Calculated properties

Calculations on wurtzite indium arsenide [P6_3mc] (+1% equibiaxial strain in (0001)) with DFT (PBEsol) yield a computed band gap of 0.00 eV. In the lab, InAs (wurtzite, P63mc) shows a band gap of 0.44 eV (nanostructure, 300 K, polarized photocurrent spectroscopy).
With DFT (PBEsol), we obtain for tetragonal calcium nickel rhenium selenide Ca3NiReSe7 [I4mm] (P = 3 GPa) a computed band gap of 0.00 eV.
Calculations on trigonal Ca2PF [P-3m1] with PBE+D3(BJ) yield a computed band gap of 0.44 eV.
Calculations on tetragonal silver niobate with HSE06@PBE yield a computed band gap of 2.81 eV. Experiment gives AgNbO3 (perovskite) a band gap of 2.8 eV.
With hybrid DFT (HSE06), we obtain for hexagonal InTe (indium monotelluride) [P6_3/mmc] a computed band gap of 0.00 eV. When InTe (tetragonal TlSe-type, I4/mcm) is measured, the band gap is 0.4 eV (77 K, scanning tunnelling spectroscopy).
With hybrid DFT (HSE06), we obtain for LiZnN [P42/mmc] a computed band gap of 1.03 eV. As measured, LiZnN (F-43m) has a band gap of 1.91 eV (at an unstated temperature).
Calculations on trigonal Zn6SeS2Te3 [P31m] with DFT (PBEsol) yield a computed band gap of 0.32 eV.
With DFT (PBE), we obtain for tetragonal Si5C3Ge2 [I-4m2] (P = 3 GPa) a computed band gap of 0.00 eV.
With DFT-LDA, we obtain for monoclinic Hf2SSe2Te [Cm] (uniaxial [001] strain of +1.2%) a computed band gap of 0.00 eV.
With HSE06@PBE, we obtain for BaSrZr2O6 [Amm2] (+1% biaxial strain in the (001) plane) a computed band gap of 5.05 eV.
Calculations on hexagonal tungsten molybdenum nitride WMo3N4 [P6_3mc] (P = 7.5 GPa) with r2SCAN+SOC yield a computed band gap of 0.00 eV.
Calculations on trigonal AuNiSn2 intermetallic [P3m1] with DFT (PBE) yield a computed band gap of 0.00 eV.